Simulation summary

We ran DFT-LDA on Y3Zr (Pmm2) and found that its D(E) averaged from about 0.2 eV below to about 0.2 eV above E$_{F}$ is 1.757 states/eV per atom and its average Fermi velocity is 2.101 10⁵ m/s.
We ran r²SCAN on Cu$_{4}$SnSiS$_{6}$ (Cm) ((001) plane strained biaxially by -2.4%) and found that its calculated direct band gap is 0.606 eV. Experiment gives unstrained Cu2Sn0.5Si0.5S3 (alloy, Cc) a band gap of 1.4 eV.
When Pr2Zr2O5S2 (I4/mmm) is calculated with MS0, the max. atomic spin moment m$_{s}$ is 1.890 μ_B.
We ran HSE on Al2SbAs (P4/mmm) (+2.4% uniaxial strain along [110], other dimensions held) and found that its lowest zone-center optical phonon frequency (negative if imaginary) is -107.4 cm⁻¹.
When yttrium niobate (P2/c) is calculated with DFT-LDA, the electron band mass is 1.80 mₑ.
We ran GGA-PBEsol on Ta$_{4}$Cr (R$\bar{3}$m) and found that its D(E) averaged from about 0.2 eV below to about 0.2 eV above E$_{F}$ is 1.137 states/eV per atom.
We ran rSCAN on MgPt$_{6}$Cu (Fm$\bar{3}$m) (remark: doubtful) and found that its D(E) averaged from about 0.2 eV below to about 0.2 eV above E$_{F}$ is 0.774 states/eV per atom.
We ran PET-OMAD-S (machine-learned potential) on InAl$_{3}$P$_{4}$ (Cm) and found that its lowest zone-center optical phonon frequency (negative if imaginary) is 65.53 cm⁻¹.
We ran GAM on Mg$_{3}$Au$_{4}$Zn (P4/mmm) and found that its D(E) averaged from about 0.2 eV below to about 0.2 eV above E$_{F}$ is 0.283 states/eV per atom.
We ran MS-PBEl on inverse perovskite La$_{3}$InO (at 1.5 GPa) and found that its D(E) averaged from about 0.2 eV below to about 0.2 eV above E$_{F}$ is 0.566 states/eV per atom.
When BaCuGa (P-6m2) (on the lattice of BaPdGa) is calculated with rSCAN, the calculated band-gap energy is 0.0 eV.
We ran r²SCAN on Cs$_{2}$GeCl$_{5}$Br (I4mm) (+0.8% uniaxial strain parallel to [110]) and found that its calculated band-gap energy is 2.2 eV.
When Nb3Cu (Pm-3n) is calculated with r²SCAN, the crystal density is 8.568 g/cm3, the average nearest-neighbour interatomic distance is 2.625 Å, the unit-cell parameter a is 5.100 Å and the ⟨d⟩ from the Cu site to its 12 NNs is 2.851 Å.
We ran r²SCAN on La2NiSi3 (Pmm2) (on the lattice of Sr2NiSi3) and found that its calculated band-gap energy is 0.0 eV.
We ran AM05 on Ga$_{2}$Al$_{2}$P$_{3}$Bi (P3m1) and found that its D(E) averaged from about 0.2 eV below to about 0.2 eV above E$_{F}$ is 0.146 states/eV per atom.
We ran r²SCAN on paramontroseite vanadium dioxide ([001]–[100] shear strain: +1.8%) and found that its lowest zone-center optical phonon frequency (negative if imaginary) is 18.07 cm⁻¹.
We ran PET-MAD-S 1.6 (machine-learned potential) on CdMg$_{3}$S$_{2}$Te$_{2}$ (Pm) ((001) plane strained biaxially by +1.5%) and found that its strain energy per atom is 3.222 meV atom⁻¹ and its direction-averaged in-plane stress σ$_{ip}$ (positive for tension) is 1.160 GPa.
We ran DFT-LDA on Ta$_{2}$WO$_{8}$ (Cm) ((001) plane strained biaxially by +2.25%) and found that its calculated direct band gap is 1.734 eV.
When HfTi$_{2}$V$_{6}$Mn$_{3}$ (Immm) is calculated with r²SCAN, the average nearest-neighbor distance around Hf (CN = 14) is 2.816 Å.
When vanadium aluminum carbide MAX phase (P6$_{3}$/mmc) ((10$\bar{1}$0) plane strained biaxially by -0.5%) is calculated with r²SCAN+D3(BJ)-ATM, the D(E) averaged from about 0.2 eV below to about 0.2 eV above E$_{F}$ is 0.529 states/eV per atom, the strain energy per atom is 0.720 meV atom⁻¹ and the direction-averaged in-plane stress σ$_{ip}$ (positive for tension) is -2.089 GPa.
When ZrMo2O8 (C2/c) (-2.25% uniaxial strain along [001]) is calculated with r²SCAN, the lowest zone-center optical phonon frequency (negative if imaginary) is 66.44 cm⁻¹, the average ε$_{∞}$ is 4.580 and the directionally averaged long-wavelength refractive index is 2.140.
We ran MS-PBEl on MoRu$_{3}$ (P6$_{3}$/mmc) (remark: doubtful: it includes the strain energy of another functional's geometry) and found that its formation enthalpy is -0.1 eV per atom.
We ran r²SCAN on TiRu2Al3 (P4/mmm) and found that its basal-plane resistivity due to electron-phonon scattering at 300 K is 19.95 micro-ohm cm, its phonon-induced electrical resistivity in the c direction at 300 K is 41.83 micro-ohm cm, its λ$_{e}$-ph is 0.405 and its electron mean free path λ (300 K) is 5.340 nm.
When CuCd$_{2}$AlS$_{4}$ (I$\bar{4}$) is calculated with TASK, the electron band mass is 0.25 mₑ.
We ran r²SCAN on ZrGe$_{3}$Si$_{2}$N$_{8}$ (R$\bar{3}$m) and found that its electron band mass is 0.34 mₑ.
When VNi3Se4 (P-43m) is calculated with GGA-PBEsol, the average volume per atom is 19 Å³/atom.
We ran PET-MAD-S 1.6 (machine-learned potential) on Cs$_{2}$HgPo$_{2}$ (C2/m) (+1% uniaxial strain parallel to [001]) and found that its average volume per atom is 52 Å³/atom.
When LaYSbN2 (I4mm) is calculated with SCAN, the calculated band-gap energy is 0.0 eV.
When Rb$_{2}$HOCl (P2$_{1}$/m) is calculated with HSE, the average volume per atom is 25 Å³/atom.
When bismuthinite (Bi2S3) (Pnma) (-2.4% uniaxial strain along [001], other dimensions held) is calculated with rVV10, the lowest zone-center optical phonon frequency (negative if imaginary) is 18.86 cm⁻¹.
We ran r²SCAN on barium lanthanum ruthenium oxide (Ba2LaRuO6) (R-3) (remark: not the ground state) and found that its formation enthalpy is -2.7 eV per atom.
When Ti$_{3}$InSi$_{2}$ (P4/mmm) (keeping the Ti$_{3}$InAl$_{2}$ lattice) is calculated with r²SCAN, the D(E) averaged from about 0.2 eV below to about 0.2 eV above E$_{F}$ is 0.622 states/eV per atom, the ħω_p (directional average) is 3.751 eV, the free-carrier plasma energy in the ab plane is 4.243 eV, the ω$_{p}$ ∥ c is 2.491 eV, the bulk resistivity × MFP, directional mean is 14.16 10⁻¹⁶ Ω m² and the ρλ figure of merit for basal-plane transport is 11.03 10⁻¹⁶ Ω m².